Compound, Symmetry, Case, experiment, Method, Remark, Highest zone-center phonon [cm⁻¹]
MgCdZn3S5, R3m, uniaxially strained by -2% along [1-100], -, DFT (r2SCAN), without LO-TO splitting, 398
WCo3Al2, P4/mmm, -, -, DFT (r2SCAN), without LO-TO splitting, 406
K3Nb2BiO9, P-3m1, -, -, MACE-MPA-0 (machine-learned potential), without LO-TO splitting, 784
HfZr2S4Se2, P-3m1, -, -, HSE06+D3(BJ), without LO-TO splitting, 353
ZrTi2SnS8, P2/m, biaxially strained by -0.75% in the (001) plane, -, rVV10, without LO-TO splitting, 358
CuGa3As2Se2, P-4m2, at p = 1.5 GPa, -, DFT-PBEsol, without LO-TO splitting, 277
Sn3GeO8, P-4m2, at p = 2.5 GPa, -, DFT (r2SCAN), without LO-TO splitting, 809
In2PAs, P3m1, biaxially strained by +2.4% in the (0001) plane, -, DFT-PBEsol, without LO-TO splitting, 311
Sc2AsSe, R-3m, -, -, DFT-PBEsol, without LO-TO splitting, 263
AcBr2I, Cmcm, uniaxially strained by +1% along [010], -, DFT-PBEsol, without LO-TO splitting, 145
A15 Mo3Sn, Pm-3n, -3% biaxial strain in the (001) plane, -, hybrid DFT (HSE06), without LO-TO splitting, 284
ScAl4As5, I-4, -, -, DFT (r2SCAN), without LO-TO splitting, 344
Cd3Hg2S4Se, R3m, -, -, DFT-PBEsol, without LO-TO splitting, 287
chalcostibite CuSbS2, Pnma, "-2.4% uniaxial strain along [010], other dimensions held", "CuSbS2 (orthorhombic chalcostibite, Pnma): highest zone-centre phonon 332 cm⁻¹ (film, Raman spectroscopy)", DFT-PBEsol, without LO-TO splitting, 358
Ca2CuO2F2, I4/mmm, -, -, hybrid DFT (HSE06), without LO-TO splitting, 674
TiNb2Mo3, Cmm2, -, -, MACE-MPA-0 (machine-learned potential), without LO-TO splitting, 228
CuZr2N, R-3m, -, -, PET-OMat-S (machine-learned potential), without LO-TO splitting, 474
MnPtNi2, P4/mmm, -, -, SevenNet-0 (machine-learned potential), without LO-TO splitting, 218
Mn2CoSn, F-43m, -, -, hybrid DFT (HSE06), without LO-TO splitting, 239
GaB3As3Sb, Cm, -, -, DFT-PBEsol, without LO-TO splitting, 630
Ag2MnPbTe4, I-42m, -, -, DFT (r2SCAN), without LO-TO splitting, 203
zinc-blende BeS, F-43m, -, -, hybrid DFT (HSE06), without LO-TO splitting, 579
CsNO3, Pmmn, -1% biaxial strain in the (100) plane, -, DFT (r2SCAN), without LO-TO splitting, 1411
silicon(IV) oxide, P21/c, biaxially strained by -1.6% in the (001) plane, unstrained SiO2 (P42/mnm): highest zone-centre phonon 966.2 cm⁻¹ (Raman), DFT (r2SCAN), without LO-TO splitting, 1213